According to Stillinger-Weber (force field), Cd3S2Se (space group Cm) has a volume of 25.8 Å^3/atom.
According to r2SCAN+SOC, gallium antimonide (biaxially strained by +1.5% in the (110) plane) (remark: without LO-TO splitting) has an ω_max(Γ) of 218 1/cm. In the lab, unstrained GaSb (zinc blende, F-43m) shows a highest zone-centre phonon of 225.6 cm⁻¹ (Raman scattering).
According to GGA-PBE, CuZn2O3 (space group P3m1) has a ΔHf of -1.07 eV per atom.
At the GGA-PBE level, TiTa2NbSi8 (space group Pmm2) shows a density of states within about 0.4 eV of the Fermi energy of 0.427 states/eV per atom.
According to SCAN, CoCu2Al3 (space group P4/mmm) has a net spin moment of 0.12 μ_B/atom.
At the GGA-PBE level, CsCl-type LiPd (space group Pm-3m) shows a C44 of 43.01 GPa, a Poisson's ratio (Voigt–Reuss–Hill average) of 0.324, a longitudinal wave speed cL in a polycrystal of 4.023 km s⁻¹, a transverse wave speed cT in a polycrystalline solid of 2.053 km s⁻¹ and a Debye temperature derived from elastic moduli of 288.4 K.
At the r2SCAN meta-GGA level, Zn2SeTe (space group R3m) shows a bulk modulus B0 of 56 GPa.
According to SevenNet-l3i5+D3(BJ) (machine-learned potential), lanthanum silver oxysulfide (space group P3m1) (remark: without LO-TO splitting) has an ω_max(Γ) of 277 1/cm.
At the SevenNet-l3i5 (machine-learned potential) level, wolframite-type ScTaO4 (space group P2/c) shows a volume of 12.0 Å^3/atom.
According to GGA-PBEsol, Pd2Co2GeSi (space group P-6m2) (in the Pd2Ir2GeSi lattice) has a net spin moment of 0.38 μ_B/atom.
According to MACE-MPA-0 (machine-learned potential), CdHgSTe (space group R3m) (at 0.5 GPa) has a volume of 31.5 Å^3/atom.
According to PBE+SOC, CsCl-type cesium auride (+1% [110] uniaxial strain) has a theoretical bandgap of 1.12 eV. Measurements on unstrained CsAu (Pm-3m) find a band gap of 2.5 eV.
According to GGA-PBEsol, ScInGa2O6 (space group P-3m1) ((10-10) biaxial strain, ε∥ = -3%, ε⊥ = 0) (remark: without LO-TO splitting) has an ω_max(Γ) of 737 1/cm.
At the GGA-PBEsol level, zinc manganite (space group I41/amd) (+2.4% [001] uniaxial strain) (remark: not the ground state) shows an average transverse strain of -0.637 %.
At the RPBE level, TaSiC2 (space group P-4m2) shows a density of states within about 0.2 eV of the Fermi energy of 0.521 states/eV per atom and a mean Fermi velocity ⟨vF⟩ of 4.031 10⁵ m/s.
At the r2SCAN meta-GGA level, Ga3AlAs3Sb (space group Cm) (-0.8% uniaxial strain along [001]) shows a unit-cell parameter a of 13.60 angstrom, a b lattice parameter of 4.104 angstrom, a c-axis length of 7.034 angstrom, a volumetric mass density of 5.006 g/cc, an average nearest-neighbour interatomic distance of 2.471 angstrom and a shortest As nearest-neighbour distance of 2.428 angstrom.